Computed values

AgSe (silver selenide) [C2/c], (010) slab, 4.1 Å film by DFT (PBEsol) => work function φ 5.27 eV
IrMoO5 [Amm2], (010) surface, 3.9 Å film by DFT (PBE) => work function φ 5.68 eV
ZrPtGe2 [Pmn21], (100) surface, 8.2 Å film by DFT (PBEsol) => work function φ 4.19 eV
Pt (platinum), (001) slab, 9.9 Å film by DFT (PBE) => work function φ 5.65 eV; vs lab value: Pt (Fm-3m): work function 5.65 eV (photoelectric effect and contact potential difference)
intermetallic Au9HgSn2 [C2], (100) slab, 8.7 Å film by DFT (r2SCAN) => work function φ 4.56 eV
L12 HfRh3, (111) slab, 6.8 Å film by DFT (r2SCAN) => work function φ 4.63 eV
intermetallic TiPd2Zn [P4/mmm], (110) slab, 6.8 Å film by DFT (PBEsol) => work function φ 4.54 eV
ScSe (scandium monoselenide), film with its surfaces parallel to the (110) planes, about 12 Å thick, with P for the outermost Se by DFT-LDA => work function φ 4.01 eV